Computed values

crystal	symmetry	system	method	remark	highest Γ-point phonon frequency [cm⁻¹]	lab value
Nb3MoN4	P-6m2	-	DFT (PBEsol)	without LO-TO splitting	660	-
TaSiC2	P-4m2, #115	-	SevenNet-0 (machine-learned potential)	without LO-TO splitting	682	-
AlNiAgTi	P4mm, #99	-	MACE-MPA-0 (machine-learned potential)	without LO-TO splitting	269	-
PdK2C2	P-3m1, #164	+1.5% uniaxial strain along [0001]	DFT (PBEsol)	without LO-TO splitting	1792	unstrained PdK2C2 (P-3m1): highest zone-centre phonon 1850 cm⁻¹ (powder, Raman)
wurtzite HgS	P63mc, #186	-	DFT (PBEsol)	without LO-TO splitting	284	HgS (P3121): highest zone-centre phonon 342 cm⁻¹ (Raman and infrared spectroscopy)
HfZr2N3	I4/mmm	-	PET-OMAD-S (machine-learned potential)	without LO-TO splitting	520	-
C	Fd-3m	+1.6% uniaxial strain along [001], other dimensions held	PET-OMAD-S (machine-learned potential)	without LO-TO splitting	1265	unstrained C (diamond, Fd-3m): highest zone-centre phonon 1332 cm⁻¹ (single crystal, T2g, Raman)
Al4CuTi	I4/mmm, #139	-	DFT (PBEsol)	without LO-TO splitting	412	-
ZnO	F-43m, #216	+2.4% biaxial strain in the (001) plane, other dimensions held	Tersoff (force field)	without LO-TO splitting	651	ZnO (P63mc): highest zone-centre phonon 552 cm⁻¹ (the silent B1 mode, at 10 K, by inelastic neutron scattering, on a single crystal)
alpha-Ga2O3	R-3c, #167	at 3 GPa	DFT (PBEsol)	without LO-TO splitting	684	Ga2O3 (corundum, R-3c): highest zone-centre phonon 686.7 cm⁻¹ (film, Raman scattering)
cubic SrF2	Fm-3m, #225	-0.75% biaxial strain in the (110) plane	DFT (PBEsol)	without LO-TO splitting	292	unstrained SrF2 (fluorite, Fm-3m): highest zone-centre phonon 383 cm⁻¹ (300 K)
WRu2Al	Fm-3m	-	MACE-MPA-0 (machine-learned potential)	without LO-TO splitting	303	-
LaP	P63/mmc, #194	-	DFT (PBEsol)	without LO-TO splitting	275	-
B2 RuTi	-	-	PET-OMAD-S (machine-learned potential)	without LO-TO splitting	215	-
HgZnSe2	P3m1	-	PET-OMAD-S (machine-learned potential)	without LO-TO splitting	207	-
wurtzite ZnSe	-	-	DFT (PBEsol)	without LO-TO splitting	216	ZnSe (zinc blende, F-43m): highest zone-centre phonon 205 cm⁻¹ (powder, 300 K, Raman scattering)